DFT results

r²SCAN gives orthorhombic HfSi2 [No. 65] a volume of 16.4 A^3/atom. When HfSi2 (Cmcm) is measured, the volume is 16.23 Å³/atom (diffraction).
PBE gives a (013)-oriented orthorhombic Pt2Nb surface [No. 71] an electron work function of 4.79 eV.
r²SCAN predicts that rhombohedral Dy4Ba3O9 [No. 146] has an enthalpy of formation of -3.50 eV/atom.
r²SCAN predicts that Li2PdO3 [C2/m] has an enthalpy of formation of -1.44 eV/atom.
r2SCAN+rVV10 predicts that rhombohedral SnCaSe2 [No. 166] has a net magnetization of 0.00 μ_B/atom.
VASP (LDA) gives Tl knocked out of GaSb at +2.5% strain a threshold electron energy for displacement of 462 keV, a Frenkel-pair formation energy E_FP of 3.09 eV, a barrier height for the return path of 0.364 eV and a relaxation volume of the defect pair of -4.20 Å³.
DD-RSH-CAM, with the vacuum from r2SCAN+rVV10 predicts that the (001) surface of BiAsO4 [I41/a] has an ionization energy (IE) calculated with the DD-RSH-CAM hybrid functional of 8.87 eV and a DD-RSH-CAM electron affinity of 3.65 eV.
r²SCAN gives monoclinic NiAsP [No. 14] a volume of 15.0 A^3/atom.